Calculated properties

Within r2SCAN meta-GGA, tetragonal PbSi$_{4}$Ge$_{5}$ (I$\bar{4}$m2) ((001) in-plane biaxial strain of +1%) is found to have a strain along the (001) plane normal of -0.749 %. Within HSE06 hybrid DFT, LaYSc2O6 (Cm) (+1.5% uniaxial strain along [100]) is found to have a calculated E$_{gap}$ of 4.85 eV. In the lab, Si3N4 (beta, P63/m) shows a highest zone-centre phonon of 1045 cm⁻¹ (ceramic, 300 K, micro-Raman). willemite-II silicon nitride was studied in PET-OMAD-S (machine-learned potential) (remark: without LO-TO splitting), where its ω$_{max}$(Γ) equals 911 cm^-1. Within GGA-PBE, an ultrathin sheet of WV$_{2}$MoO$_{10}$ (+1% in-plane biaxial strain) is found to have an average distance from each atom to its closest neighbor of 1.719 Å, a z$_{max}$ − z$_{min}$ of the atomic positions of 6.351 Å, a shortest W–neighbor distance in the first coordination shell of 1.783 Å and a first-shell W bond distance (max.) of 1.783 Å. Cr3Hf2ZrN6 (Amm2) was studied in GGA-PBEsol, where its DOS within ~0.4 eV of E$_{F}$ equals 0.340 states/eV per atom, its spin polarization ratio near the Fermi energy equals 5.97 % and its largest on-site spin moment equals 2.549 μB. Within GGA-PBE, NiHfO3 (R-3) is found to have a net magnetization of 0.40 μ_B/atom. CrTaC2 (P4/mmm) was studied in GGA-PBE, where its net magnetization equals 0.56 μ_B/atom. In the lab, unstrained AgCuS (Cmcm) shows a volume of 18.00 Å³/atom (diffraction). orthorhombic silver copper sulfide (Cmcm) (+1.2% uniaxial deformation along [100]) was studied in PET-OMAD-S (machine-learned potential), where its average volume per atom equals 17.6 Å3/atom. hexagonal Al$_{4}$N$_{3}$P (P$\bar{6}$m2) was studied in revPBE+D3(BJ), where its reciprocal of the direction-averaged inverse hole effective mass equals 0.127 m_0. Within PW91, trigonal lanthanum yttrium oxide (P3m1) (at 10 GPa) is found to have a m$_{e}$* of 1.04 m_0. Ag2HgSiO4 (Pc) (+1.6% uniaxial strain along [010]) was studied in SevenNet-l3i5 (machine-learned potential), where its energy relative to the unstrained structure equals 0.616 meV atom⁻¹ and its σ$_{uniaxial}$ (tensile > 0) equals 0.860 GPa. Within GLLB-SC, tetragonal SrCaHf$_{2}$O$_{6}$ (I$\bar{4}$2m) is found to have a calculated E$_{gap}$ of 7.32 eV. In experiments on unstrained Ta2O5 (Pmmm), the volume is 12.73 Å³/atom (diffraction). Within rev-vdW-DF2, orthorhombic tantala (Cmmm) ((001) in-plane biaxial strain of +0.5%) is found to have an average volume per atom of 13.9 Å3/atom. Within PET-MAD-S 1.6 (machine-learned potential), orthorhombic W$_{2}$O$_{3}$S$_{3}$ (Cmm2) is found to have an average volume per atom of 24.6 Å3/atom. Within GGA-PBE, orthorhombic Nb$_{3}$MoRu$_{5}$Co$_{3}$ (Pmm2) (-1% uniaxial deformation along [001]) is found to have a first-shell Nb bond distance (max.) of 2.911 Å and a mean transverse strain ε$_{trans}$ of 0.378 %. Sb2FeGaO6 (R3) (-1.5% biaxial strain in the (0001) plane) was studied in SevenNet-0 (machine-learned potential), where its average volume per atom equals 12.7 Å3/atom. monoclinic PtPdNi$_{2}$Si$_{4}$ (Pm) was studied in SCAN, where its calculated E$_{gap}$ equals 0.00 eV. Y2GaN3 (I4/mmm) was studied in WC, where its m$_{e}$* equals 0.24 m_0. Within GGA-PBE, rhombohedral antimony (+1.5% uniaxial deformation along [11$\bar{2}$0]) is found to have a mean transverse strain ε$_{trans}$ of -0.500 %. trigonal Ge$_{2}$Ga$_{2}$Te$_{5}$ (P$\bar{3}$m1) was studied in revTPSS (remark: doubtful: the k-mesh, or the interpolation on it, may be too coarse), where its DOS within ~0.2 eV of E$_{F}$ equals 0.334 states/eV per atom. tetragonal Pb$_{2}$ZrNbO$_{6}$ (P4mm) was studied in GGA-PBE, where its average volume per atom equals 14.5 Å3/atom. Within PET-OMat-S (machine-learned potential), tetragonal MnIr$_{6}$Ni$_{5}$ (P4/mmm) is found to have a formation energy of 0.00 eV atom⁻¹. Experimentally, AlP (F-43m) has a smallest direct gap of 3.56 eV (300 K). Within DFT-LDA, zinc-blende aluminium phosphide (F$\bar{4}$3m) is found to have a calculated E$_{g}$ (direct) of 3.224 eV. When unstrained LaAlO3 (perovskite) is measured, the band gap is 5.6 eV (d-state bandgap). tetragonal LAO (I4/mcm) ((001) in-plane biaxial strain of +1%) was studied in revTPSS, where its calculated E$_{gap}$ equals 3.63 eV. cubic BaFI (F$\bar{4}$3m) (at 4 GPa) was studied in DFT-LDA, where its lowest optical phonon frequency at Γ (imaginary shown as negative) equals -27.75 cm^-1. Within GGA-PBEsol, CaHfAs2 (R-3m) (+0.5% biaxial strain in the (0001) plane) is found to have an average volume per atom of 22.1 Å3/atom. TiSiO4 (Cmmm) (-2% biaxial strain in the (001) plane) was studied in MACE-MPA-0+D3(BJ) (machine-learned potential), where its lowest optical phonon frequency at Γ (imaginary shown as negative) equals 164.4 cm^-1. An ultrathin sheet of TiSnS$_{4}$ (-2% in-plane biaxial strain) was studied in GGA-PBE, where its energy relative to the unstrained structure equals 9.296 meV atom⁻¹ and its mean in-plane 2D stress (positive = tensile) equals -1.850 N/m. tetragonal Na$_{4}$Cd$_{2}$CS$_{2}$ (P4/mmm) was studied in GGA-PBE, where its average volume per atom equals 21.3 Å3/atom. Within DFT-LDA, Sn2Si6C7Ge (P3m1) (+1.6% biaxial strain in the (0001) plane) is found to have a DOS within ~0.4 eV of E$_{F}$ of 0.095 states/eV per atom and a ⟨σ$_{∥}$⟩ (tension positive) of 5.457 GPa. Within rev-vdW-DF2, Ge2SbGaTe5 (P3m1) (-1.5% biaxial strain in the (0001) plane) is found to have an average volume per atom of 28.0 Å3/atom. tetragonal LaRh$_{2}$As$_{2}$ (P4/nmm) ((001) in-plane biaxial strain of -0.75%) was studied in vdW-DF, where its average volume per atom equals 20.1 Å3/atom.